Calculated properties

At the r2SCAN level, CoSc<sub>3</sub> (space group Cmcm) (no spin) shows a V/N of 20.3 Å³ per atom.

At the r2SCAN level, Sn<sub>3</sub>SrSe<sub>4</sub> (space group R-3m) shows a V/N of 28.5 Å³ per atom.

At the r2SCAN level, Hf3Pd12Zn (space group P4/mmm) shows a V/N of 15.5 Å³ per atom.

At the r2SCAN0 level, Sc<sub>8</sub>SbSi<sub>7</sub>O<sub>28</sub> (space group Cm) shows a V/N of 11.6 Å³ per atom.

According to r2SCAN, Mg2Ti4O9 (space group P-3c1) has a V/N of 10.2 Å³ per atom.

At the r2SCAN level, Ru<sub>15</sub>Sr<sub>16</sub>O<sub>48</sub> (space group P-1) shows a V/N of 12.3 Å³ per atom.

According to r2SCAN, CuP (space group F-43m) has a V/N of 17.1 Å³ per atom.

At the r2SCAN+rVV10 level, Cu16Hg7IrSi8Te24S8 (space group Cm) shows a V/N of 24.9 Å³ per atom.

At the r2SCAN level, BeNi<sub>2</sub>Si (space group Fm-3m) shows a V/N of 9.8 Å³ per atom.

At the r2SCAN level, AgCu<sub>4</sub>Y (space group F-43m) shows a V/N of 14.8 Å³ per atom.

At the r2SCAN level, Cu<sub>2</sub>PtSc (space group P4/mmm) shows a V/N of 14.6 Å³ per atom.

According to r2SCAN, SrAu11Ge (space group C2/m) has a V/N of 19.3 Å³ per atom.

According to r2SCAN, Ba2VN3 (space group Cmce) has a V/N of 18.4 Å³ per atom.

According to HSE06, MgMn4O8 (space group P-1) has a V/N of 11.1 Å³ per atom.

At the r2SCAN level, Y4Ni3Ir (space group Pmm2) shows a V/N of 20.5 Å³ per atom.

At the r2SCAN level, Sn<sub>3</sub>Y<sub>5</sub> (space group P6<sub>3</sub>/mcm) shows a V/N of 28.6 Å³ per atom. When it is measured, the volume is 28.03 Å³/atom (diffraction).

According to r2SCAN, AlBe<sub>4</sub>Cu (space group F-43m) has a V/N of 9.5 Å³ per atom.

According to r2SCAN, rock-salt ScBi (space group Fm-3m) has a V/N of 27.1 Å³ per atom.

At the r2SCAN level, Zn2InPN4 (space group Pmn21) shows a V/N of 11.5 Å³ per atom.

According to r2SCAN, hexagonal copper(II) sulfide has a V/N of 16.8 Å³ per atom. In the lab, it shows a volume of 17.01 Å³/atom (diffraction).

At the PBE0 level, In<sub>7</sub>CuSi<sub>4</sub>F<sub>24</sub> (space group P-43m) shows a V/N of 17.0 Å³ per atom.

According to r2SCANh, LuBi16Mg7O48 (space group Fmmm) has a V/N of 12.8 Å³ per atom.

According to r2SCAN, Nb<sub>3</sub>HfC (space group Pnma) has a V/N of 16.0 Å³ per atom.

At the r2SCAN level, Be<sub>4</sub>OsZr (space group F-43m) shows a V/N of 11.1 Å³ per atom.